First-principles data

crystal; space group; system; method; remark; result; experiment
WSnSe4; P-6m2; -2.4% biaxial strain in the (0001) plane; rev-vdW-DF2; -; "density of states within about 0.2 eV of the Fermi level 0.434 states/eV per atom; mean in-plane stress, positive in tension -1.394 GPa"; -
SnSiO4; Cmmm; -; DFT-r2SCAN; -; static dielectric constant 13; -
N2SiZn; P-6m2; -; r²SCAN+rVV10; -; "density of states at the Fermi level 0.251 states/eV per atom; mean Fermi velocity 5.416 10⁵ m/s"; -
InGaAl4N6; Cm; -; DFT-PBE; -; "shortest distance from In to its first shell of neighbours 2.100 Å; longest distance from In to its first shell of neighbours 2.156 Å"; -
GeIn4O8; C2/m; -; DFT-PBE; -; formation energy -1.5 eV/atom; -
In2GeSiO7; Cm; +1.6% biaxial strain in the (100) plane; DFT-PBEsol; -; volume 13 Å³/atom; -
Sc2InN3; Immm; -; LAK; doubtful; hole mass (harmonic mean over directions) 0.611 m_e; -
Na3NbSe4; I-43m; -; DFT (LDA); -; "hole mass (harmonic mean over directions) 0.568 m_e; shear modulus (Hill average) 5.59 GPa; Young's modulus (Hill average) 15.74 GPa; elastic constant C11 50.35 GPa; elastic constant C12 17.01 GPa"; -
BO4Sb; I-4; -; SevenNet-0+D3(BJ) (machine-learned potential); -; volume 13 Å³/atom; -
CaNa3Se4Y; P-43m; -; DFT-PBEsol; -; static dielectric constant 8; -
MgTe2Zn; P-4m2; -; PBE+D3; -; formation energy -0.6 eV/atom; -
alpha-quartz O2Si; -; biaxially strained by +2.4% in the (0001) plane, cell otherwise fixed; DFT-PBEsol; -; "mean distance to the nearest neighbour 1.622 Å; shortest distance from O to its first shell of neighbours 1.622 Å; longest distance from O to its first shell of neighbours 1.624 Å"; -
CaPdCl6; R-3; -; DFT-PBE; without LO-TO splitting; highest zone-center phonon 305 cm-1; -
Ge4SiSn3; Cm; ε_biax = -0.5% in the (001) plane; GFN1-xTB (tight binding); -; "energy relative to the unstrained cell 0.378 meV/atom; mean in-plane stress, positive in tension -0.461 GPa"; -
Mn2Sb2Te5; P-3m1; no spin; rev-vdW-DF2; -; "density of states within about 0.2 eV of the Fermi level 0.950 states/eV per atom; energy relative to the ferromagnetic start 1008 meV per Mn atom"; -
HfTaAl3C4; P-6m2; +0.8% uniaxial strain along [1-100]; DFT-PBEsol; -; volume 11 Å³/atom; -
BiSbTe3; -; sheet, +4.5% biaxial strain in its plane; DFT (LDA); -; lowest optical phonon at the zone centre (negative if imaginary) 42.97 cm⁻¹; -
GeSiTi2; Pmmm; -; DFT-PBEsol; -; density of states within about 0.2 eV of the Fermi level 0.590 states/eV per atom; -
bct Sn; I4/mmm; -; PBE+D3; -; volume 28 Å³/atom; volume = 29.51 Å³/atom (diffraction)
Ga5Sc3N8; P3m1; on the lattice of Ga5Al3N8; DFT-PBE; -; static dielectric constant 11; -
As3InO4Se2; Amm2; -; MACE-MPA-0 (machine-learned potential); -; formation energy -0.8 eV/atom; -
HfO2; P42/nmc; -; PW91; without LO-TO splitting; highest zone-center phonon 654 cm-1; HfO2 (P21/c): highest zone-centre phonon = 773 cm⁻¹ (Raman scattering)
Li2Ag4PtNi; R-3m; -; PET-OMat-S (machine-learned potential); -; elastic constant C44 20.14 GPa; -
MoS2; -; ultrathin sheet, biaxial strain ε_∥ = +2.4%; HSE06@PBE; -; ionization potential 6.0 eV; -
Al3As3InN; Cm; ε_biax = +1% in the (001) plane; HSE06@PBE; -; calculated smallest direct gap 1.114 eV; -
ferroelectric LiO3Ta; R3c; -; DFT-PBE; -; static dielectric constant 43; static permittivity = 43 (trigonal, single crystal)
GePd2Pt2Si3; Pm; [001] axis strained uniaxially by -3%; DFT-r2SCAN; -; "density of states within about 0.4 eV of the Fermi level 0.231 states/eV per atom; energy relative to the unstrained cell 7.736 meV/atom; uniaxial stress, positive in tension -5.161 GPa"; -
HfNbO6Pb2; Fm-3m; -; SCAN; -; calculated band gap 0.0 eV; -
GeHf5N8; F-43m; -; DFT-PBE; doubtful: it includes the strain energy of another functional's geometry; formation energy -1.4 eV/atom; -
AlAsBN; P3m1; -; DFT-r2SCAN; -; density of states within about 0.2 eV of the Fermi level 0.134 states/eV per atom; -
rock-salt TaC; Fm-3m; at 3 GPa; DFT-PBE; -; "density of states within about 0.2 eV of the Fermi level 0.311 states/eV per atom; mean Fermi velocity 9.704 10⁵ m/s"; -
GeO2Pb; P4/nmm; -; DFT (LDA); -; calculated band gap 0.9 eV; -